Relaxed structures from a DFT study of Re on Si's site in SiO2 (P3221)

They can include metastable forms and reference structures, such as a clean host or a free molecule. Learned potentials proposed many of the starting structures, and made any amorphous part.

A periodic cell (O48ReSi23, charge +1), relaxed in DD-RSH-CAM with forces of up to 0.44 eV/Å left:
72
Lattice="-4.9196 -8.521 0 -9.8392 0 0 0 0 -10.8317" pbc="T T T"
Si -13.473 -6.305 -10.812
Si -6.089 -1.991 -10.807
O -9.615 -1.956 -10.334
O -7.07 -6.034 -10.232
O -12.04 -6.083 -10.14
O -4.694 -1.729 -10.1
O -9.505 -6.661 -9.759
O -2.241 -2.515 -9.762
O -7.136 -2.434 -9.671
O -4.637 -6.735 -9.649
Si -8.619 -2.239 -9.157
Si -6.093 -6.476 -9.052
Si -10.91 -6.439 -9.098
Si -3.625 -2.226 -9.029
O -11.255 -7.91 -8.431
O -6.565 -7.811 -8.326
O -4.113 -3.57 -8.328
O -8.633 -0.811 -8.32
O -9.05 -3.434 -8.221
O -10.838 -5.348 -7.95
O -6.03 -5.297 -7.976
O -3.466 -1.094 -7.922
Si -5.049 -4.278 -7.258
Re -12.407 -8.517 -7.219
Si -9.967 -4.244 -7.187
Si -2.552 0.001 -7.22
O -8.387 -7.426 -6.521
O -10.945 -3.217 -6.474
O -5.916 -3.172 -6.493
O -4.136 -5.093 -6.224
O -13.555 -7.715 -6.12
O -9.036 -4.951 -6.114
O -1.649 -0.709 -6.113
O -6.334 -0.612 -6.012
Si -8.547 -6.295 -5.413
Si -11.012 -2.045 -5.392
Si -3.701 -6.285 -5.288
Si -5.987 -2.082 -5.344
O -12.058 -6.086 -4.773
O -9.556 -1.787 -4.793
O -7.162 -6.007 -4.682
O -4.583 -1.861 -4.681
O -9.614 -6.791 -4.341
O -7.119 -2.438 -4.304
O -2.148 -2.492 -4.214
O -4.696 -6.566 -4.109
Si -11.01 -6.527 -3.636
Si -8.551 -2.216 -3.63
Si -6.164 -6.43 -3.515
Si -3.57 -2.289 -3.53
O -9.053 -3.56 -2.956
O -11.527 -7.848 -2.922
O -6.597 -7.832 -2.909
O -4.111 -3.63 -2.864
O -10.868 -5.379 -2.553
O -8.447 -1.081 -2.521
O -3.51 -1.123 -2.455
O -6.082 -5.306 -2.392
Si -9.982 -4.256 -1.866
Si -12.446 -8.52 -1.805
Si -2.594 0.001 -1.805
Si -5.062 -4.264 -1.745
O -8.435 -7.4 -1.157
O -11.001 -3.21 -1.222
O -13.368 -7.438 -1.091
O -5.945 -3.137 -1.061
O -4.139 -4.961 -0.652
O -9.036 -4.893 -0.746
O -6.609 -0.67 -0.686
O -1.679 -0.686 -0.697
Si -8.494 -6.234 -0.081
Si -1.244 -2.089 -0.095

A periodic cell (O48ReSi23, charge -1), relaxed in DD-RSH-CAM with forces of up to 0.22 eV/Å left:
72
Lattice="-4.9196 -8.521 0 -9.8392 0 0 0 0 -10.8317" pbc="T T T"
Si -13.427 -6.291 -10.809
Si -6.144 -2.005 -10.717
O -9.563 -2.122 -10.377
O -11.993 -5.99 -10.187
O -7.007 -5.953 -10.197
O -4.698 -1.768 -10.104
O -2.237 -2.509 -9.789
O -4.598 -6.721 -9.654
O -9.462 -6.517 -9.732
O -7.17 -2.362 -9.551
Si -10.916 -6.475 -9.102
Si -6.028 -6.426 -9.014
Si -8.689 -2.245 -9.045
Si -3.61 -2.215 -9.034
O -11.216 -7.959 -8.657
O -6.573 -7.75 -8.332
O -9.051 -3.621 -8.306
O -4.061 -3.539 -8.284
O -8.998 -0.992 -8.142
O -3.427 -1.052 -7.973
O -10.895 -5.411 -7.906
O -5.943 -5.26 -7.933
Re -7.482 -0.073 -7.347
Si -7.44 -8.502 -7.231
Si -9.978 -4.307 -7.208
Si -4.996 -4.218 -7.179
O -8.367 -7.427 -6.518
O -10.904 -3.222 -6.499
O -5.889 -3.1 -6.477
O -13.751 -7.597 -6.292
O -9.064 -4.981 -6.086
O -4.094 -4.969 -6.114
O -1.688 -0.728 -6.101
O -6.469 -0.549 -5.786
Si -3.703 -6.351 -5.381
Si -8.54 -6.316 -5.4
Si -11 -2.058 -5.413
Si -6.038 -1.988 -5.325
O -12.051 -6.152 -4.804
O -9.572 -1.786 -4.769
O -7.148 -6.02 -4.682
O -4.611 -1.847 -4.635
O -9.579 -6.827 -4.311
O -7.111 -2.542 -4.261
O -2.165 -2.518 -4.247
O -4.647 -6.502 -4.093
Si -11.02 -6.583 -3.679
Si -8.54 -2.23 -3.642
Si -6.11 -6.391 -3.53
Si -3.568 -2.26 -3.532
O -9.091 -3.562 -2.975
O -11.492 -7.88 -2.891
O -6.534 -7.777 -2.87
O -4.123 -3.537 -2.762
O -10.872 -5.419 -2.596
O -8.441 -1.093 -2.523
O -3.432 -1.072 -2.481
O -6.088 -5.254 -2.412
Si -9.988 -4.304 -1.9
Si -7.424 -8.515 -1.782
Si -7.513 -0.022 -1.798
Si -5.09 -4.233 -1.704
O -11.028 -3.295 -1.227
O -13.33 -7.443 -1.075
O -8.328 -7.445 -1.035
O -6.017 -3.192 -0.942
O -8.97 -4.936 -0.843
O -4.149 -4.973 -0.658
O -6.608 -0.716 -0.689
O -1.562 -0.744 -0.74
Si -11.033 -2.158 -0.108
Si -8.429 -6.199 -0.046

A periodic cell (O48ReSi23, charge -1, net moment 4 μB), relaxed in DD-RSH-CAM with forces of up to 0.22 eV/Å left:
72
Lattice="-4.9196 -8.521 0 -9.8392 0 0 0 0 -10.8317" pbc="T T T"
Si -13.418 -6.305 -10.792
Si -6.115 -1.982 -10.726
O -9.555 -2.184 -10.476
O -11.974 -6.07 -10.171
O -7.024 -5.96 -10.198
O -4.68 -1.744 -10.084
O -2.23 -2.542 -9.805
O -9.451 -6.592 -9.726
O -4.602 -6.672 -9.626
O -7.157 -2.424 -9.608
Si -10.902 -6.598 -9.086
Si -8.686 -2.248 -9.141
Si -6.043 -6.399 -9.007
Si -3.591 -2.219 -9.029
O -11.22 -8.066 -8.626
O -8.949 -0.914 -8.364
O -6.54 -7.731 -8.303
O -9.098 -3.575 -8.327
O -4.054 -3.536 -8.267
O -3.378 -1.055 -7.98
O -10.863 -5.49 -7.907
O -5.976 -5.221 -7.932
Re -12.548 -8.513 -7.223
Si -7.404 -8.511 -7.22
Si -9.98 -4.337 -7.239
Si -5.035 -4.175 -7.176
O -8.315 -7.445 -6.482
O -10.923 -3.279 -6.502
O -5.916 -3.021 -6.514
O -13.873 -7.607 -6.091
O -9.02 -4.981 -6.134
O -4.176 -4.947 -6.077
O -1.646 -0.771 -6.116
O -6.303 -0.444 -5.83
Si -8.533 -6.308 -5.403
Si -10.989 -2.108 -5.419
Si -3.777 -6.29 -5.284
Si -5.989 -1.902 -5.349
O -12.092 -6.124 -4.801
O -9.549 -1.839 -4.798
O -4.556 -1.884 -4.667
O -7.168 -5.99 -4.635
O -9.61 -6.81 -4.348
O -7.078 -2.435 -4.284
O -2.13 -2.552 -4.231
O -4.658 -6.382 -3.959
Si -11.04 -6.573 -3.696
Si -8.518 -2.224 -3.647
Si -6.152 -6.353 -3.461
Si -3.545 -2.298 -3.537
O -9.041 -3.566 -2.967
O -11.526 -7.861 -2.899
O -6.549 -7.771 -2.859
O -4.109 -3.586 -2.791
O -10.861 -5.412 -2.621
O -8.458 -1.087 -2.527
O -3.431 -1.101 -2.49
O -6.152 -5.233 -2.327
Si -9.98 -4.305 -1.914
Si -7.531 -0.017 -1.795
Si -2.521 -0.011 -1.785
Si -5.069 -4.24 -1.696
O -11.056 -3.304 -1.282
O -13.365 -7.462 -1.059
O -8.345 -7.458 -1.049
O -5.945 -3.146 -0.965
O -9.005 -4.956 -0.829
O -4.114 -4.982 -0.662
O -1.584 -0.76 -0.741
O -6.607 -0.699 -0.694
Si -11.048 -2.187 -0.144
Si -8.444 -6.223 -0.046
